Calculated properties

r²SCAN run on bcc niobium metal finished: shear modulus = 21.7 GPa, Young's modulus = 62.4 GPa [experimental value: shear modulus = 37.5 GPa (bcc), Young's modulus = 105 GPa (bcc)]
r²SCAN run on tetragonal LiSc2F7 (P4/mbm) finished: shear modulus = 39 GPa, Young's modulus = 104 GPa
r²SCAN run on Zr2InN (P63/mmc) finished: shear modulus = 85.8 GPa, Young's modulus = 214 GPa
r²SCAN run on monoclinic disodium tellurite (Cc) finished: shear modulus = 21.8 GPa, Young's modulus = 54.9 GPa
r²SCAN run on tetragonal NbNi5Ga4 (P4/nmm) finished: shear modulus = 48 GPa, Young's modulus = 133 GPa
r²SCAN run on orthorhombic Fe4ZnB4 (Immm) finished: shear modulus = 142.1 GPa, Young's modulus = 351 GPa
r2SCAN+rVV10 run on triclinic NaLi3Zn2Cl8 (P1) finished: shear modulus = 5.2 GPa, Young's modulus = 14 GPa
r²SCAN run on hexagonal Y2CI (P63/mmc) finished: shear modulus = 51.1 GPa, Young's modulus = 124 GPa
r²SCAN run on trigonal Ga2UO6 (P-31m) finished: shear modulus = 91 GPa, Young's modulus = 238 GPa
r2SCAN+rVV10 run on cubic radium diiodide (Fm-3m) finished: shear modulus = 7.5 GPa, Young's modulus = 20.3 GPa
r²SCAN run on Na2Pd4CdIn (P4/mmm) finished: shear modulus = 32 GPa, Young's modulus = 87 GPa
r2SCAN+rVV10 run on monoclinic zirconium oxide (P21/m) finished: shear modulus = 73.8 GPa, Young's modulus = 193 GPa [experimental value: ZrO2 (monoclinic, P21/c): shear modulus = 96.3 GPa (polycrystal, 298 K); ZrO2 (phase not stated): Young's modulus = 200 GPa]
r²SCAN run on orthorhombic Ca2AcHF6 (Imm2) finished: shear modulus = 47.8 GPa, Young's modulus = 123 GPa
r²SCAN run on rhombohedral yttrium(III) oxide (R-3c) finished: shear modulus = 67 GPa, Young's modulus = 174 GPa [experimental value: Y2O3 (Ia-3): shear modulus = 65.9 GPa (ceramic, dynamic elastic sphere resonance), Young's modulus = 173 GPa]
r²SCAN run on cubic NeIr4P12 (Im-3) finished: shear modulus = 131 GPa, Young's modulus = 318 GPa
r2SCAN+rVV10 run on orthorhombic NaGaI4 (Pmn21) finished: shear modulus = 4.6 GPa, Young's modulus = 12 GPa
r2SCAN+rVV10 run on monoclinic CaGeP2S6 (P21) finished: shear modulus = 17.4 GPa, Young's modulus = 43.6 GPa
r²SCAN run on orthorhombic LS2 (Pbcn) finished: shear modulus = 51 GPa, Young's modulus = 125 GPa [experimental value: Li2Si2O5 (Ccc2): Young's modulus = 122 GPa (polycrystal, 295 K, ultrasonic resonance); Li2Si2O5 (amorphous): shear modulus = 30 GPa]
r²SCAN run on Ho6BiSbO6 (Cm) finished: shear modulus = 50 GPa, Young's modulus = 131 GPa
r²SCAN run on tetragonal lithium calcium germanate (I-42m) finished: shear modulus = 51 GPa, Young's modulus = 130 GPa
r2SCAN+rVV10 run on rhombohedral PdZrSe2S2 (R-3m), without spin polarization finished: shear modulus = 19.2 GPa, Young's modulus = 49.3 GPa
r²SCAN run on orthorhombic GdCo2RhB2 (Cmmm) finished: shear modulus = 121 GPa, Young's modulus = 303 GPa
r²SCAN run on Hf2ZrGeO8 (I-42m) finished: shear modulus = 45 GPa, Young's modulus = 126 GPa
r²SCAN run on cubic Ac4Ge3 (I-43d) finished: shear modulus = 25 GPa, Young's modulus = 64 GPa